Computed values

- Mg2NiZn7O10 in Cm: PBE+U V/N 12 Å³ per atom
- MgCuO2 in Pm: SevenNet-0 (machine-learned potential) (remark: without LO-TO splitting) ω_max(Γ) 540 cm⁻¹
- gallium scandium indium nitride (GaScInN3) in Imm2, no. 44: PBE average electron effective mass 0.13 m_e
- Pb2CdS3 in P-3m1: PBE lowest ω_opt(Γ) (< 0 if imaginary) 44.93 cm⁻¹
- vanadium zinc arsenide (VZnAs) in C2, no. 5: PBEsol density ρ 7.508 g/cm3, mean nearest-neighbour (NN) spacing 2.491 Å, lattice parameter a 4.735 Å, b-axis length 8.165 Å, c-axis length 6.572 Å, conventional unit cell angle β 92.92 deg
- LaCo3B4O12 in R32, no. 155, +3% biaxial strain in the (0001) plane: LAK harmonic mean of the directional hole effective masses 2.396 m_e
- lanthanum hydride (LaH3) in Fm-3m, no. 225: MACE-MPA-0 (machine-learned potential) V/N 11 Å³ per atom
- Ga3Al2Sb5 in R3m, +1.5% uniaxial strain along [11-20]: MACE-MPA-0 (machine-learned potential) V/N 30 Å³ per atom
- CuAu-type NaBi: SCAN V/N 28 Å³ per atom
- titanium platinum nickel silicide (Ti2PtNiSi4) in Pm, no. 6, -0.5% biaxial strain in the (010) plane: WC N(E) within ~0.2 eV of E_F 0.603 states/eV per atom
- Fe-Pt-Pd-Ni compound FePtPdNi in Pmmm, no. 47: optB86b-vdW magnetic moment 1.2 μB per atom
- CrI2 in P21, -1% uniaxial strain along [100]: LDA max. atomic spin moment m_s 3.877 μ_B [expt.: unstrained CrI2 (Cmc21): ordered moment = 2.95 μB (for Cr, 8 K, time-of-flight neutron powder diffraction)]
- IrCo3Si4 in R3: PET-OMat-S (machine-learned potential) ΔH_f -0.6 eV atom⁻¹
- manganese molybdenum germanide (MnMoGe2) in P21, no. 4, -2% biaxial strain in the (001) plane: LDA N(E) within ~0.2 eV of E_F 0.745 states/eV per atom, spin polarization ratio near the Fermi energy 4.94 %, max. atomic spin moment m_s 2.104 μ_B
- Mg5Se4Te in I-4m2, no. 119: PET-MAD-S 1.6 (machine-learned potential) VRH shear modulus G 17.16 GPa, VRH Young's modulus 45.64 GPa, elastic constant C11 72.79 GPa, elastic constant C12 24.10 GPa, elastic constant C13 38.29 GPa, elastic constant C33 56.12 GPa
- lead tin chloride (PbSnCl4) in R-3m, no. 166: MACE-MPA-0 (machine-learned potential) V/N 29 Å³ per atom